Calculated properties

PET-OMAD-S (machine-learned potential) predicts that rock-salt strontium telluride (at 2 GPa) has an atomic volume of 34.2 A^3/atom.
PET-OMAD-S (machine-learned potential) predicts that TaP (P-6m2) has an atomic volume of 15.5 A^3/atom.
GGA-PBE predicts that sphalerite zinc selenide (uniaxial strain ε = -1% along [001]) has an atomic volume of 23.7 A^3/atom. Experiment gives unstrained ZnSe (F-43m) a volume of 22.76 Å³/atom (diffraction).
GGA-PBEsol gives hcp Ru (P63/mmc) (at 3 GPa) an atomic volume of 13.2 A^3/atom. In experiments on Ru (P63/mmc) at ambient pressure, the volume is 13.57 Å³/atom (diffraction).
PET-OMAD-S (machine-learned potential) predicts that face-centered cubic gold (at 4.5 GPa) has an atomic volume of 16.5 A^3/atom. When Au (Fm-3m) at ambient pressure is measured, the volume is 16.96 Å³/atom (diffraction).
r²SCAN predicts that ZnIn2 (Fm-3m) has an atomic volume of 23.3 A^3/atom.
PET-OMAD-S (machine-learned potential) predicts that ordered Hg₀.₅Zn₀.₅S₀.₅Se₀.₅ (R3m) has an atomic volume of 23.7 A^3/atom.
GGA-PBE predicts that beta-PdCu (at 20 GPa) has an atomic volume of 12.4 A^3/atom. In the lab, PdCu (Pm-3m) at ambient pressure shows a volume of 13.34 Å³/atom (diffraction).
BLYP+D3(BJ) predicts that hexagonal LiO (P63/mmc) (at 3 GPa) has an atomic volume of 7.6 A^3/atom. Measurements on LiO (P63/mmc) at ambient pressure find a volume of 8.47 Å³/atom (diffraction).
GGA-PBEsol gives 2H-aluminum nitride (ε_biax = -2% in the (0001) plane) an atomic volume of 10.2 A^3/atom. As measured, unstrained AlN (P63mc) has a volume of 10.43 Å³/atom (diffraction).
GGA-PBE gives B2 CoAl (Pm-3m) an atomic volume of 11.6 A^3/atom.
GGA-PBEsol gives NbMo (Pm3̄m) an atomic volume of 16.3 A^3/atom.
PET-OMat-S (machine-learned potential) predicts that SrGaSiH (P3m1) has an atomic volume of 19.0 A^3/atom. In the lab, SrGaSiH (P3m1) shows a volume of 19.00 Å³/atom (diffraction).
vdW-DF2 gives ordered GaSb₀.₂₅As₀.₇₅ (P4̄3m) an atomic volume of 28.3 A^3/atom.
GGA-PBEsol gives YGaN₂ (P4̄m2) (ε_biax = -2% in the (001) plane) an atomic volume of 14.2 A^3/atom.
GGA-PBEsol gives TaMoN (R3m) an atomic volume of 12.5 A^3/atom. Experimentally, TaMoN (P4/nmm) has a volume of 12.34 Å³/atom (diffraction).